Computed values

## Ruddlesden-Popper strontium orthotitanate
rigid-ion Morse (force field) results
volume per atom: 13.8 Å³ per atom
observed: volume 13.58 Å³/atom (diffraction)

## KI (Fm-3m), at 4 GPa
PET-MAD-S 1.6 (machine-learned potential) results
volume per atom: 36.2 Å³ per atom
observed: KI (Fm-3m) at ambient pressure: volume 44.09 Å³/atom (diffraction)

## GaInBi<sub>2</sub>O<sub>6</sub> (P-6m2)
PBEsol results
volume per atom: 14.4 Å³ per atom

## ReWSe<sub>3</sub>Te (P3m1), pressurized to 6 GPa
r2SCAN+rVV10 results
volume per atom: 20.0 Å³ per atom